Computed values

At the PBEsol level, CdMgSe$_2$ in R3m, rhombohedral shows a volume per atom of 27 Å^3/atom.
According to MACE-MPA-0 (machine-learned potential), cubic AlP (under biaxial strain of +1% in the (001) plane) has a volume per atom of 21 Å^3/atom.
According to revPBE, Ca$_2$N in R$\bar{3}$m, rhombohedral has a volume per atom of 24 Å^3/atom. Experiment gives Ca2N (R-3m) a volume of 24.02 Å³/atom (298 K, diffraction).
At the LDA level, Pb$_2$S$_3$Sn in P$\bar{3}$m1, trigonal shows a volume per atom of 24 Å^3/atom.
According to PET-MAD-S 1.6 (machine-learned potential), CaGeN$_2$ in R$\bar{3}$m, rhombohedral has a volume per atom of 18 Å^3/atom.
According to PBEsol, rock-salt BaTe in Fm$\bar{3}$m, cubic has a volume per atom of 42 Å^3/atom. As measured, BaTe (Fm-3m) has a volume of 42.62 Å³/atom (diffraction).
According to PET-MAD-S 1.6 (machine-learned potential), B$_6$Y in Pm$\bar{3}$m, cubic (under biaxial strain of +1.5% in the (001) plane) has a volume per atom of 10 Å^3/atom.
At the MACE-MPA-0 (machine-learned potential) level, CuAl3 in I4/mmm shows a volume per atom of 15 Å^3/atom.
According to PBEsol, Ag$_3$RhSc$_4$ in Im$\bar{3}$m, cubic has a volume per atom of 18 Å^3/atom.
At the PBE level, SiGe7 in P-43m shows a volume per atom of 24 Å^3/atom.
At the rSCAN level, hexagonal La2O2S in P-3m1 (at 16 GPa) shows a volume per atom of 18 Å^3/atom. When La2O2S (P-3m1) at ambient pressure is measured, the volume is 19.70 Å³/atom (diffraction).
According to PBE, RuCoAl2 in P4/mmm has a volume per atom of 13 Å^3/atom.
According to r²SCAN, half-Heusler GeHfPt in F$\bar{4}$3m, cubic has a volume per atom of 19 Å^3/atom.
At the PET-OMat-S (machine-learned potential) level, antifluorite Li$_2$Se shows a volume per atom of 18 Å^3/atom. When it is measured, the volume is 18.05 Å³/atom (diffraction).
According to PBEsol, CoTe in P6$_3$/mmc, hexagonal has a volume per atom of 17 Å^3/atom.
At the r²SCAN level, TiVB2 in P4/mmm shows a volume per atom of 11 Å^3/atom.
According to PET-OMAD-S (machine-learned potential), InN$_3$Sc$_2$ in I4/mmm, tetragonal (uniaxial strain ε = -1.2% along [001]) has a volume per atom of 12 Å^3/atom.
At the PBE level, In$_3$La in Pm$\bar{3}$m, cubic shows a volume per atom of 28 Å^3/atom.
According to PBE, Ti2RuMo in P4/mmm has a volume per atom of 15 Å^3/atom.
At the PBE level, monteponite (CdO) (at p = 8 GPa) shows a volume per atom of 13 Å^3/atom. Measurements on CdO (Fm-3m) at ambient pressure find a volume of 12.94 Å³/atom (diffraction).
According to rVV10, CuIrMoW in Pmm2, orthorhombic has a volume per atom of 15 Å^3/atom.
At the MACE-MPA-0 (machine-learned potential) level, GaN$_3$Sc$_2$ in I4/mmm, tetragonal (uniaxial strain ε = -1.5% along [001]) shows a volume per atom of 11 Å^3/atom.
At the r²SCAN level, TiW$_2$ in P$\bar{3}$m1, trigonal shows a volume per atom of 16 Å^3/atom.
According to PET-OMat-S (machine-learned potential), AlAsInP$_3$ in P3m1, trigonal has a volume per atom of 23 Å^3/atom.